Simulation summary

Sr3GeO [Pnma] was studied in r2SCAN meta-GGA, where its V/N equals 25.8 Å^3/atom. When Sr3GeO (Pnma) is measured, the volume is 25.73 Å³/atom (diffraction).

Within optB86b-vdW, TeSe2 [C2] is found to have a V/N of 27.4 Å^3/atom.

Within r2SCAN meta-GGA, SrAgSi [P63/mmc] is found to have a V/N of 25.2 Å^3/atom.

Within DFT-LDA, hexagonal NaAuBi [P-6m2] is found to have a V/N of 23.2 Å^3/atom.

monoclinic NaMg2InCl6 [P2_1/m] was studied in HSE06+D3, where its V/N equals 22.2 Å^3/atom.

orthorhombic SnICl [Pnma] was studied in rev-vdW-DF2, where its V/N equals 31.3 Å^3/atom.

Within r2SCAN meta-GGA, palmierite-type Sr3V2O8 is found to have a V/N of 14.1 Å^3/atom. Measurements on Sr3V2O8 (R-3m) find a volume of 14.10 Å³/atom (diffraction).

CaPdF4 [I41/a] was studied in r2SCAN meta-GGA, where its V/N equals 13.0 Å^3/atom.

Within r2SCAN meta-GGA, rhombohedral CsSrBi6 [R-3m] is found to have a V/N of 38.5 Å^3/atom.

monoclinic LiCa2NpO6 [P2_1/c] was studied in r2SCAN meta-GGA, where its V/N equals 12.8 Å^3/atom.

Within r2SCAN+rVV10, Ba3ONBr [P3m1] is found to have a V/N of 26.2 Å^3/atom.

hexagonal BaPtC3 [P6/mmm] was studied in r2SCAN meta-GGA, where its V/N equals 16.3 Å^3/atom.

TlSe-type InGaTe2 [I4/mcm] was studied in r2SCAN meta-GGA, where its V/N equals 30.9 Å^3/atom.

Within r2SCAN meta-GGA, rhombohedral Ca2RhAl [R3m] is found to have a V/N of 28.8 Å^3/atom.

Within r2SCAN meta-GGA, CaZrGeO5 [P-1] is found to have a V/N of 13.3 Å^3/atom.

Within DFT (PBEsol), orthorhombic Pa7Fe [Cmcm] is found to have a V/N of 22.2 Å^3/atom.